{"formula": "TaTc", "sg": "Pm-3m", "xc": "r²SCAN, from the Fermi surface", "mean plasma frequency [eV]": 5.41}
{"formula": "tetragonal SrLaNbO4", "sg": "I4mm", "xc": "r²SCAN+rVV10, from the Fermi surface", "mean plasma frequency [eV]": 2.59}
{"formula": "Nd3HfAs5", "sg": "P63/mcm", "xc": "r²SCAN+rVV10, from the Fermi surface", "mean plasma frequency [eV]": 3.38}
{"formula": "trigonal In2MoS2", "sg": "P3m1", "xc": "r²SCAN+rVV10, from the Fermi surface", "mean plasma frequency [eV]": 5.29}
{"formula": "monoclinic tantalum disulfide (TaS2)", "sg": "C2/m", "xc": "r²SCAN+rVV10, from the Fermi surface", "mean plasma frequency [eV]": 2.23, "experimental value": "TaS2 (P63/mmc): plasma energy = 2.98 eV (roughly, in the basal plane, from the integrated optical conductivity, on a single crystal)"}
{"formula": "orthorhombic LaCu4PO", "sg": "Cmcm", "xc": "PBEsol, from the Fermi surface", "mean plasma frequency [eV]": 3.66}
{"formula": "orthorhombic ZrMnGe", "sg": "Pnma", "xc": "r²SCAN, from the Fermi surface", "mean plasma frequency [eV]": 1.43}
{"formula": "hexagonal SrPtP", "sg": "P-6m2", "xc": "r²SCAN, from the Fermi surface", "mean plasma frequency [eV]": 5.15}